{"formula": "hexagonal Mo₄MgGeC₂", "sg": "P6̄m2", "xc": "r2SCAN meta-GGA", "V/N [A^3/atom]": 13.8}
{"formula": "2H-YCuO₂", "case": "at 2.5 GPa", "xc": "DFT (PBEsol)", "V/N [A^3/atom]": 14.8}
{"formula": "monoclinic ordered HfI₀.₅Cl₀.₅Br₂", "sg": "Pm", "xc": "rev-vdW-DF2", "V/N [A^3/atom]": 30.8}
{"formula": "bcc SF₆", "case": "at 2 GPa", "xc": "r²SCAN+D3(BJ)", "remark": "doubtful: two programs disagree under rVV10", "V/N [A^3/atom]": 12.2, "expt.": "SF6 (C2/m) at ambient pressure: volume 12.64 Å³/atom (diffraction)"}
{"formula": "tetragonal ZrTe", "sg": "P4/nmm", "xc": "vdW-DF3-opt1", "V/N [A^3/atom]": 24.5, "expt.": "ZrTe (P-6m2): volume 23.63 Å³/atom (diffraction)"}
{"formula": "tetragonal Na₂KPS₄", "sg": "I4̄2m", "xc": "DFT-LDA", "V/N [A^3/atom]": 23.2}
{"formula": "La2NiP2", "sg": "I4/mmm", "case": "+3% biaxial strain in the (100) plane", "xc": "DFT (PBEsol)", "V/N [A^3/atom]": 24.7}
{"formula": "tetragonal LaGaAl₃", "sg": "I4mm", "xc": "DFT (PBEsol)", "V/N [A^3/atom]": 20.2}